DFT results

compound & space group & system & method & remark & result & lab value \\
\hline
TaGe2 & - & (0001) film, about 9 Å thick, with As for the outermost Ge & GGA-PBE & - & N(E) within ~0.2 eV of E$_{F}$ 0.421 states/eV per atom & - \\
MgFeB$_{4}$ (11$\bar{2}$0) surface & P6/mmm & d$_{slab}$ = 4.5 Å & SevenNet-l3i5 (machine-learned potential) & - & E$_{surf}$ 2.04 J/m² & - \\
C$_{4}$Si (10$\bar{1}$1) surface & R$\bar{3}$m & d$_{slab}$ = 4.8 Å & GGA-PBEsol & - & mean nearest-neighbor separation 1.519 Å; film thickness (nucleus to nucleus) 5.125 Å; min. internuclear distance 1.344 Å & - \\
LiCuBr$_{2}$ & P$\bar{4}$m2 & 2D sheet, 4L & PBE+D3(BJ) & - & mean nearest-neighbor separation 2.481 Å; z$_{max}$ − z$_{min}$ of the atomic positions 18.46 Å; mean layer spacing 5.210 Å & - \\
LaY$_{7}$O$_{8}$H$_{8}$ & P4mm & - & r2SCAN+rVV10 & doubtful: it includes the strain energy of another functional's geometry & energy of mixing ΔE$_{mix}$ (reference states: LaOH and YOH, both in space group P4/nmm) 10.73 meV/atom & - \\
beta-BiI & C2/m & Te incorporated on the I sublattice (site 2 of 2), 1-in-12 replacement & r2SCAN+D3(BJ)-ATM & doubtful: it includes the strain energy of another functional's geometry & substitution energy 1.20 eV & - \\
ScAgP$_{2}$S$_{6}$ & P$\bar{3}$1c & 2D sheet, 2L & PBE+D3(BJ) & - & ionization energy 6.11 eV & - \\
In2SeS & P3m1 & sheet, 1 layer & PBE+D3(BJ) & - & mean nearest-neighbor separation 2.599 Å; z$_{max}$ − z$_{min}$ of the atomic positions 5.289 Å; a 3.949 Å & - \\
fluorite CdF$_{2}$ (110) surface & Fm$\bar{3}$m & d$_{slab}$ = 21.0 Å & PBE0@PBE & - & computed band-gap energy 5.76 eV & bulk CdF2 (cubic fluorite, Fm-3m): band gap = 8.0 eV \\
PdIn & Pm-3m & (110) surface, 13.8 Å film & GGA-PBEsol & - & E$_{surf}$ 0.96 J/m² & - \\
LuF$_{3}$ (10$\bar{1}$0) surface & P$\bar{3}$m1 & d$_{slab}$ = 6.7 Å & revPBE & - & electron affinity (EA) 1.40 eV & - \\
Sb$_{4}$S$_{5}$Se & Cm & 2D sheet, 2L & PBE+D3(BJ) & - & cleavage energy E$_{cl}$ 0.37 J/m² & - \\
Ni2GeSi & Pmm2 & (110) surface, 6.8 Å film & GGA-PBEsol & - & E$_{surf}$ 1.03 J/m² & - \\
Li$_{2}$TaNbO$_{6}$ & R3 & As incorporated on the O sublattice (site 1 of 2), 1-in-24 replacement & HSE06@PBE & - & computed largest eigenvalue gap in the neighborhood of the Fermi level 1.887 eV; computed energy separation between the highest filled and lowest empty states 1.568 eV; M$_{tot}$ per cell 1 Bohr magnetons; highest spin moment of any atom 0.232 Bohr magnetons & - \\
Ge4Si & C2/m & - & HSE06@PBE & - & computed E$_{g}$ (direct) 0.846 eV & Si0.2Ge0.8 (hexagonal (lonsdaleite, 2H) random alloy, P63/mmc): band gap = 0.57 eV (nanostructure, 4 K, photoluminescence) \\
MoPt2-type VNi$_{2}$ (001) surface & - & d$_{slab}$ = 3.8 Å & GGA-PBE & doubtful: it includes the strain energy of another functional's geometry & E$_{surf}$ 2.95 J/m² & - \\
Co$_{2}$GeSi (100) surface & P2$_{1}$ & d$_{slab}$ = 13.4 Å & GGA-PBEsol & - & E$_{surf}$ 1.77 J/m² & - \\
Mo4GaS8 & F-43m & (001) surface, 9.7 Å film & GGA-PBEsol & - & magnetic moment 0.04 μB per atom & - \\
rutile GeO$_{2}$ & P4$_{2}$/mnm & neutral O monovacancy, supercell of 24 atoms & GGA-PBEsol & - & average outward displacement of the defect's nearest neighbors -0.052 Å; max. displacement of host atoms 0.109 Å & - \\
Ga$_{2}$TeSe & R3m & 2D sheet, 3L & LDA & - & cleavage energy E$_{cl}$ 0.18 J/m² & - \\
ScIn$_{2}$Al$_{3}$Mg$_{3}$O$_{12}$ & Cm & - & SevenNet-0 (machine-learned potential) & - & shear modulus (VRH average) 60.90 GPa; Young's modulus (Voigt–Reuss–Hill average) 161.4 GPa; highest zone-center phonon frequency of the computed cell 676.0 cm^-1; energy of mixing ΔE$_{mix}$ (reference states: InAlMgO$_{4}$ and ScAlMgO$_{4}$, both in space group R3m) 8.144 meV/atom; Poisson's ratio (Hill) 0.326; longitudinal acoustic velocity (polycrystalline average) 7.400 km s⁻¹ & - \\
Li$_{4}$SiO$_{4}$ & Cmcm & - & GGA-PBE & - & formation energy -2.39 eV/atom & Li4SiO4 (P21/m): formation enthalpy = -552.5 kcal/mol (298 K, crystalline, from the elements) \\
Pt$_{2}$S$_{2}$SeTe & P3m1 & neutral S on the Pt site (next to 3 S and 3 Se), supercell of 24 atoms & r2SCAN+rVV10 & - & N(E) within ~0.4 eV of E$_{F}$ 0.229 states/eV per atom & - \\
Pt$_{2}$Si$_{3}$ (0001) surface & P6$_{3}$/mmc & d$_{slab}$ = 18.2 Å & r²SCAN & - & E$_{surf}$ 1.27 J/m² & - \\
In$_{2}$ScAlN$_{4}$ (010) surface & Cm & d$_{slab}$ = 3.4 Å & r²SCAN & - & ionization energy 5.10 eV & - \\
GeSi$_{2}$N$_{4}$ & Cc & neutral Si monovacancy (site 1 of 2), supercell of 28 atoms & RPBE+D3 & - & M$_{tot}$ per cell 4 Bohr magnetons; highest spin moment of any atom 0.251 Bohr magnetons & - \\
R8 Si (11$\bar{2}$0) surface & R$\bar{3}$ & 7.1 Å thick hydrogen-passivated film & LAK & - & electron affinity (EA) 3.23 eV & - \\
Si$_{3}$GeSn$_{2}$ (100) surface & Imm2 & 8.3 Å thick hydrogen-passivated film & HSE & - & computed band-gap energy 1.42 eV & - \\
WC-type MoP (11$\bar{2}$0) surface & - & d$_{slab}$ = 11.2 Å & GGA-PBE & - & N(E) within ~0.2 eV of E$_{F}$ 0.723 states/eV per atom & - \\
W$_{3}$MoSeS$_{5}$Te$_{2}$ & Pm & - & GGA-PBE & doubtful: it includes the strain energy of another functional's geometry & formation energy -0.68 eV/atom & - \\
Ni2B & I4/mcm & - & GGA-PBEsol & - & volume per atom 8.5 A^3/atom & volume = 8.82 Å³/atom (diffraction) \\
Li$_{4}$Mg$_{2}$Ag$_{8}$ZnCd & P2/m & - & GGA-PBE & - & crystallographic density D$_{x}$ 6.749 g/cm³; mean nearest-neighbor separation 2.765 Å; a 7.987 Å; b lattice parameter 4.580 Å; c lattice constant 7.997 Å; conventional unit cell angle β 110.0 deg & - \\